Calculated properties

We ran r²SCAN on Mg₉InAl₂ (P4/mmm, No. 123) and found that its volume is 21.1 Å³ per atom.

When Ag₂HgGeS₃Se (Cm, No. 8) is calculated with GGA-PBEsol, the volume is 23.2 Å³ per atom.

We ran optB88-vdW on Nb2Ru3Al (Cmmm) and found that its volume is 15.3 Å³ per atom.

When In₄Ni₄BiSb₃ (P4̄3m, No. 215) is calculated with HSE, the volume is 20.3 Å³ per atom.

We ran r²SCAN on CdZrAg (P63/mmc) and found that its volume is 19.6 Å³ per atom.

When ordered BaSi₀.₅Ge₀.₅ (Amm2, No. 38) is calculated with MS2, the volume is 32.1 Å³ per atom.

We ran PBE0 on AuAlS2 (C2) and found that its volume is 23.0 Å³ per atom.

We ran PET-OMat-S (machine-learned potential) on CaO₂ (Cmcm, No. 63) (-3% biaxial strain in the (001) plane) and found that its volume is 13.9 Å³ per atom.

When CsPdBr₃ (C2/m, No. 12) (+4.5% biaxial strain in the (100) plane) is calculated with GGA-PBEsol, the volume is 37.4 Å³ per atom.

When SrPb5Te6 (C2/m) is calculated with PET-OMat-S (machine-learned potential), the volume is 36.0 Å³ per atom.

We ran rMS-RPBEl on Ag₂CdSiSe₄ (I4̄2m, No. 121) (-0.5% uniaxial strain along [001]) and found that its volume is 26.2 Å³ per atom.

We ran HSE on Ba₂Mn₂FeCoP₄ (C222, No. 21) (remark: doubtful: the cells may be in different spin or electronic states, so their differences needn't come from the stated change) and found that its volume is 17.7 Å³ per atom.

We ran HSE on Zn5Se4Te (I-4m2) and found that its volume is 24.3 Å³ per atom.

When ZrN (P6̄2m, No. 189) is calculated with GGA-PBEsol, the volume is 12.9 Å³ per atom. Measurements on ZrN (Fm-3m) find a volume of 11.99 Å³/atom (diffraction).

We ran GGA-PBEsol on ZnSiO3 (Ibam) and found that its volume is 14.0 Å³ per atom. As measured, ZnSiO3 (C2/c) has a volume of 11.05 Å³/atom (diffraction).

We ran SevenNet-l3i5 (machine-learned potential) on Al₂Ga₃P₄Sb (R3m, No. 160) and found that its volume is 22.4 Å³ per atom.